| Compound | Symmetry | Case | measured | Theory | Remark | Volume per atom [Å³/atom] |
|---|---|---|---|---|---|---|
| Ca2ZnSi | Fm-3m | - | - | hybrid DFT (HSE06) | - | 23.9 |
| monoclinic PtSe8Sn2Zr | P2/m, #10 | 3 GPa | - | rev-vdW-DF2 | - | 23.4 |
| hexagonal HfMo6P4 | P-6m2, #187 | 1.5 GPa | - | DFT (r2SCAN) | - | 14.6 |
| Al2S3 | Imm2 | - | - | DFT-PBEsol | - | 21.3 |
| cubic Cu3S4Sb | P-43m, #215 | - | Cu3S4Sb (I-42m): volume = 19.49 Å³/atom (diffraction) | DFT-PBEsol | doubtful | 19.2 |
| orthorhombic Ba2In4IrPt | Amm2, #38 | - | - | PET-OMat-S (machine-learned potential) | - | 27.5 |
| trigonal Cd2Pb3SnTe6 | P-3m1, #164 | - | - | DFT (r2SCAN) | - | 32.1 |
| tetragonal GaMnSn | I4/mmm, #139 | antiferromagnetic order between adjacent (001) planes | - | DFT-PBEsol | - | 16.8 |
| tetragonal Ba2O2Se2Zr | I4/mmm, #139 | - | - | DFT-PBEsol | - | 21.7 |
| orthorhombic Co2PdSi3Ti3 | Amm2, #38 | - | - | BLYP | - | 14.2 |
| In2AlSe4 | I-42m | - | - | DFT-PBEsol | - | 28.0 |
| CoFe5 | Amm2 | +1.6% uniaxial strain along [100] | - | DFT-PBEsol | doubtful | 10.0 |
| Ni3Pt4Cu | P4/mmm | +2% uniaxial strain along [001] | - | DFT (r2SCAN) | doubtful | 13.3 |
| Ni3N2 | R-3c | - | - | DFT-PBEsol | - | 9.1 |
| tetragonal S2Se2SnZr | P-4, #81 | 4.5 GPa | - | rSCAN | - | 25.8 |
| Sr5LaN4 | C2/m | +0.5% biaxial strain in the (100) plane | - | DFT (r2SCAN) | - | 24.3 |
| hexagonal MoReTe4 | P-6m2, #187 | 2 GPa | - | r2SCAN+rVV10 | - | 24.8 |
| cubic CoFe4Nb | F-43m, #216 | - | - | DFT-PBEsol | - | 11.7 |
| Ga3AlNP3 | Pmm2 | - | - | DFT-PBEsol | - | 17.4 |
| monoclinic Rb2Si3Te5 | C2/m, #12 | - | - | PET-MAD-S 1.6 (machine-learned potential) | - | 34.7 |
| C15 HfW2 | - | - | volume = 18.28 Å³/atom (diffraction) | DFT-PBEsol | - | 17.9 |
| Zn4Sn3SiP8 | C2 | - | - | DFT-PBEsol | - | 21.4 |
| Sn2Cd3Se3Te2 | R3m | - | - | DFT-PBEsol | - | 33.7 |
| LaEuNi2O6 | P4/mmm | - | - | MACE-MPA-0 (machine-learned potential) | - | 11.5 |
| rhombohedral Co6Mo7 | R-3m, #166 | +4.5% [1-100] uniaxial strain | - | DFT-PBEsol | - | 13.0 |
| trigonal F6Li2Te | P-31c, #163 | - | - | DFT (r2SCAN) | - | 11.6 |
| monoclinic Pb7S5Se2 | C2/m, #12 | -1.5% biaxial strain parallel to (001) | - | DFT-PBEsol | - | 26.0 |
| MgHg3S4 | R3m | +0.8% biaxial strain in the (0001) plane | - | MS0 | - | 25.4 |
| tetragonal Pd3Y2Zn | P4/mmm, #123 | - | - | PET-OMat-S (machine-learned potential) | - | 19.3 |
| Rh8Ge | I4/mmm | - | - | r2SCAN+rVV10 | - | 13.6 |
| orthorhombic AlBa3GeSn2 | Imm2, #44 | -4.5% [100] uniaxial strain | - | hybrid DFT (HSE06) | - | 34.1 |
| Au | - | - | volume = 16.88 Å³/atom (293 K, diffraction) | hybrid DFT (HSE06) | - | 17.6 |